Compound	Symmetry	Functional	Remark	Result	measured
tritungsten carbide	R-3c, no. 167	r²SCAN, with independent particles	-	imaginary refractive index k of the film at 365 nm 2.71; optical constant n of the film at a wavelength of 365 nm 3.35	-
Al2HfTi2O9	R-3c, no. 167	r2SCAN meta-GGA	-	formation energy from the elements -3.38 eV/atom	-
Na4Li3Se(103) surface	P4/nmm, no. 129	r2SCAN meta-GGA	perhaps lowered by a distortion	surface energy σ 0.26 J/m^2	-
Bi2FeGaO6(0001) surface	R3, no. 146	r²SCAN+U	may be polar	surface energy σ 1.01 J/m^2	-
oxygen difluoride	Imm2, no. 44	HSE06 hybrid DFT	-	calculated smallest direct band-gap energy Eg,dir 5.05 eV	-
TiNbV3Mo	R3m, no. 160	DFT (PBEsol)	-	mean atomic volume 15.0 Å³ per atom	-
6H-SiC	P63mc	phonons at Γ and the response to a field (r²SCAN)	-	εs (AMSET input) 9.9; effective polar optical phonon energy ħω_po 121 meV	-
Ba2CuTeO6	Cmc2_1, no. 36	r²SCAN+U	-	mean atomic volume 14.3 Å³ per atom	Ba2CuTeO6 (I4/m): volume 13.50 Å³/atom (diffraction)